DFT results

compound; space group; system; experiment; theory; remark; result
w-BN; P63mc; -; BN (F-43m): volume = 5.91 Å³/atom (diffraction); LDA; -; V/N 5.8 A^3/atom
ordered Cd0.5Zn0.5S0.5Se0.5; Pmm2, orthorhombic; uniaxial strain ε = +0.8% along [001]; -; PET-MAD-S 1.6 (machine-learned potential); without LO-TO splitting; top zone-centre optical mode 275 cm^-1
Pt2Si; I4/mmm; -; volume = 15.49 Å³/atom (diffraction); r2SCAN; -; V/N 15.5 A^3/atom
tetragonal SrC2; I4/mmm; -; -; PBE; -; lowest q = 0 optical phonon frequency ν_opt (minus sign if imaginary) 180.6 cm^-1
Au2AgSn; Fm-3m, cubic; -; -; SevenNet-0 (machine-learned potential); -; E_form -0.08 eV/atom
MoVTe2Se2; P3m1, trigonal; -; -; rev-vdW-DF2; -; "unit-cell parameter a 3.435 Å; c-axis lattice parameter 13.29 Å; ρ 6.850 g/cm^3; nearest-neighbor distance averaged over all atoms 2.585 Å; min. Mo–1NN distance 2.556 Å; longest Mo bond length in the first coordination shell 2.725 Å"
LaScTa2O8; Cm, monoclinic; under biaxial strain of -1% in the (001) plane; -; PBEsol; -; V/N 13.1 A^3/atom
YLuO3; P3m1, trigonal; under biaxial strain of +2.4% in the (0001) plane; -; PBE; -; "lowest q = 0 optical phonon frequency ν_opt (minus sign if imaginary) 115.2 cm^-1; average high-frequency dielectric constant 4.388; n_avg (long-wavelength limit, mean over directions) 2.095; refractive index difference ne − no -0.021"
Fe2PtNi; P3m1, trigonal; -; -; SevenNet-0 (machine-learned potential); -; bulk modulus B0 239 GPa
ordered Hg0.375Zn0.625S; Pm, monoclinic; -; -; LDA; -; V/N 20.8 A^3/atom
SbBN2; P3m1, trigonal; -; -; LDA; -; V/N 12.9 A^3/atom
ordered Li3OCl0.5Br0.5; P4/mmm, tetragonal; under biaxial strain of +2% in the (001) plane; -; TPSS; doubtful; direction-averaged hole mass mh (harmonic mean) 1.182 mₑ
ordered Mg0.5Cd0.5Se; R3m, rhombohedral; using the MgCdS2 cell parameters; -; PBEsol+D3; -; calculated band-gap energy 1.88 eV
BaPbSn2O6; P4/mmm, tetragonal; under biaxial strain of -0.8% in the (001) plane; -; r2SCAN; -; calculated direct band gap 2.153 eV
ordered Mg0.2Zn0.8O; Imm2, orthorhombic; +2.4% axial strain along [010] at fixed cross-section; -; PBEsol; -; "total energy per atom referenced to zero strain 4.156 meV per atom; uniaxial stress σ (positive in tension) 4.943 GPa"
NiAgCuAl; F-43m, cubic; -; -; PBEsol; -; "D(E) averaged from about 0.2 eV below to about 0.2 eV above EF 0.400 states/eV per atom; avg. Fermi velocity vF 8.494 10⁵ m/s"
KMgSb; P4/nmm; -; -; PBEsol; -; bulk modulus B0 25 GPa
Hf2Zr2CN3; Imm2, orthorhombic; under biaxial strain of -1% in the (010) plane; -; PBEsol; -; "unit-cell parameter a 4.502 Å; b 4.567 Å; c-axis lattice parameter 9.033 Å; ρ 10.61 g/cm^3; nearest-neighbor distance averaged over all atoms 2.231 Å; min. C–1NN distance 2.208 Å"
SrBa2F6; P-3m1, trigonal; -; -; r2SCAN; -; conduction-band effective mass 0.51 mₑ
Pb2SrIrO6; Fm-3m, cubic; at 9 GPa; -; LDA; -; V/N 13.7 A^3/atom
ordered Ga0.2Al0.8Sb; R3m, rhombohedral; under biaxial strain of +0.75% in the (0001) plane; -; PBE; -; conduction-band effective mass 0.05 mₑ
Ti2Pb3C3Sn2; R3m; -; -; LDA; -; "ρ 8.329 g/cm^3; nearest-neighbor distance averaged over all atoms 2.343 Å; unit-cell parameter a 3.459 Å; c-axis lattice parameter 57.19 Å; d_avg (Ti site to first-shell neighbours) 2.855 Å"
ordered W0.5Mo0.5S2; -; freestanding sheet, isotropic in-plane strain of +0.75%; -; HSE06; -; calculated direct band gap 2.143 eV
CaZn4Cu; Cmmm, orthorhombic; under biaxial strain of +0.75% in the (001) plane; -; PBE+D3(BJ); -; calculated band-gap energy 0.00 eV
AgNiAl; R3m, rhombohedral; -; -; SevenNet-l3i5 (machine-learned potential); -; bulk modulus B0 121 GPa
AlP; P63/mmc, hexagonal; -; -; PBE; -; V/N 19.9 A^3/atom
berthierite (FeSb2S4); Pnma; -; -; HSEsol; -; calculated band-gap energy 1.29 eV
VMo4; Fmmm, orthorhombic; uniaxial strain ε = -1.5% along [100]; -; PBE; -; "longest Mo bond length in the first coordination shell 3.169 Å; average lateral strain 0.385 %"
SnSi2O6; C2, monoclinic; under biaxial strain of -2.4% in the (001) plane; -; PBE; -; "longest O bond length in the first coordination shell 1.652 Å; strain along the (001) plane normal 1.076 %"
alpha-CsCl; -; -; band gap = 8.3 eV; r2SCAN; -; calculated band-gap energy 5.91 eV
zinc-blende InSb; F-43m; -; shear modulus = 23 GPa (isotropic average), Young's modulus = 61.9 GPa (zincblende, isotropic polycrystal average), C11 = 67.2 GPa (zincblende, 298 K), C12 = 36.7 GPa (zincblende, 298 K), C44 = 30.2 GPa (ZnS type, single crystal, adiabatic), Poisson's ratio = 0.27 (sphalerite); PBE; -; "Hill shear modulus 19.85 GPa; Young's modulus E in the Hill approximation 50.60 GPa; elastic tensor component C11 55.11 GPa; elastic tensor component C12 28.46 GPa; elastic tensor component C44 25.94 GPa; Hill-averaged Poisson ratio 0.274"
ordered Si0.75Ge0.25O2; R-3, rhombohedral; under biaxial strain of +1.5% in the (0001) plane; -; rigid-ion Morse (force field); -; "total energy per atom referenced to zero strain 3.696 meV per atom; mean in-plane normal stress in the tension-positive convention 4.607 GPa"